[PBE0@PBE] ordered In1.5Al0.5O3 (No. 146): computed energy band gap = 3.78 eV
[HSE06@PBE] Sn3GeSi2N8 (No. 6), under biaxial strain of +1.5% in the (100) plane: computed minimum direct band gap = 2.314 eV
[HSE06] brannerite-type V2ZnO6, pressure: 8 GPa: computed minimum direct band gap = 3.503 eV [experiment: V2ZnO6 (C2/m) at ambient pressure: smallest direct gap = 2.6 eV (powder, diffuse reflectance)]
[MACE-MPA-0 (machine-learned potential)] cinnabar-type CdTe (P3121), -0.75% biaxial strain in the (0001) plane: strain energy per atom = 0.593 meV/atom, average in-plane normal stress (+ tensile, − compressive) = -0.395 GPa
[r2SCAN+rVV10] WMo2VS8 (Pmm2): density of electronic states g(E) within roughly 0.4 eV on either side of the Fermi level = 0.217 states/eV per atom
[vdW-DF-cx] NbK3O8 (No. 121): electron effective mass m* = 2.33 m₀
[r2SCAN] SrBa2Si6N2O12 (No. 143), pressure: 3 GPa: average volume per atom = 13.0 Å³ per atom
[PET-OMat-S+D3(BJ) (machine-learned potential)] CoVSi (No. 216), uniaxial strain ε = +1% along [001]: strain energy per atom = 0.910 meV/atom, uniaxial normal stress (compression negative) = 2.368 GPa